DFT-PBEsol gives trigonal Be$_{2}$CsF$_{8}$Na$_{2}$Rb (space group P3) a mass per unit volume of 3.023 g/cm^3, a mean nearest-neighbour distance of 1.848 Å, a cell length a of 5.470 Å, a c lattice constant of 9.206 Å, a mean Rb–neighbor distance (9 nearest neighbors) of 3.016 Å and a mean Cs–neighbor distance (9 nearest neighbors) of 3.072 Å.

DFT-PBEsol gives a (110)-oriented surface of tetragonal Co$_{3}$Pd$_{2}$ (space group I4/mmm) (film 5.5 angstroms in thickness) a density of states within about 0.2 eV of the Fermi energy of 1.216 states/eV per atom, a spin polarization around the Fermi energy of -70.25 % and a highest spin moment of any atom of 2.045 μB.

BLYP predicts that a (010)-oriented surface of orthorhombic HZO (space group Pmmn) (film 7.1 angstroms in thickness) has a conduction band minimum below the vacuum level of 2.05 eV.

DFT-PBEsol predicts that a Mn$_{\mathrm{Cu}}$ center in trigonal Al$_{6}$Cu$_{2}$Ru (space group P-3m1) (substitution level 1/8) has a substitution energy of 1.04 eV.

DFT-PBEsol gives the (100) surface of Li2AgF6 (space group P42/mnm) (7.1 Å film) an E$_{vac}$ − E$_{F}$ of 8.81 eV.

DFT-PBEsol predicts that the (110) surface of anatase TiO2 (space group I41/amd) (12.0 Å film) has a mean nearest-neighbour distance of 1.864 Å, a film thickness (nucleus to nucleus) of 10.96 Å and a shortest interatomic contact of 1.780 Å.

DFT-PBEsol predicts that a (11-20)-oriented surface of rhombohedral InSeTeY (space group R3m) (film 4.2 angstroms in thickness) has a conduction band minimum below the vacuum level of 3.36 eV.

DFT-r2SCAN predicts that a (0001)-oriented surface of rhombohedral aluminium sulfide (space group R-3c) (film 5.4 angstroms in thickness) (remark: doubtful: it includes the strain energy of another functional's geometry) has a specific surface energy of 0.48 J/m^2.

DFT-r2SCAN gives ZrTi2O (space group Cmmm) a density of states within about 0.4 eV of the Fermi energy of 0.645 states/eV per atom.

DFT-PBEsol predicts that tetragonal strontium magnesium fluoride (space group P4/mmm) has an atomic volume of 12.9 Å³/atom. Experiment gives SrMgF4 (P21) a volume of 13.31 Å³/atom (298 K, diffraction).

DFT-PBE gives a V$_{\mathrm{Cd}}^{0}$ center in cubic CdNa$_{2}$Pb (space group F-43m) (simulation box of 32 atoms) a density of states within about 0.4 eV of the Fermi energy of 0.286 states/eV per atom.

PBE+D3(BJ) gives MoTe2 (space group P21/m) an atomic volume of 24.0 Å³/atom. When MoTe2 (P63/mmc) is measured, the volume is 24.96 Å³/atom (diffraction).

DFT-PBEsol predicts that CoNiAl2 (space group P4/mmm) has a cell length a of 2.827 Å, a c lattice constant of 5.755 Å, a mass per unit volume of 6.194 g/cm^3, a mean nearest-neighbour distance of 2.457 Å and a shortest interatomic contact of 2.451 Å.

PBE+D3 predicts that a Sn$_{\mathrm{In}}$ center in tetragonal indium phosphide (space group I-4m2) (1-in-16 doping, with +2% equibiaxial strain parallel to (001)) (remark: doubtful: it includes the strain energy of another functional's geometry) has a substitution energy of 0.79 eV.

DFT-PBE predicts that monoclinic GeN$_{4}$SiZn$_{2}$ (space group P2$_{1}$) has a mass per unit volume of 5.089 g/cm^3, a mean nearest-neighbour distance of 1.837 Å, a cell length a of 5.413 Å, a b-axis lattice constant of 6.353 Å, a c lattice constant of 5.459 Å and a β (conventional cell) of 91.82 degrees.

DFT-PBEsol predicts that a Mn$_{\mathrm{Ni}}$ center in rhombohedral nickel carbide (substitution level 1/24) (remark: doubtful) has a highest spin moment of any atom of 1.861 μB.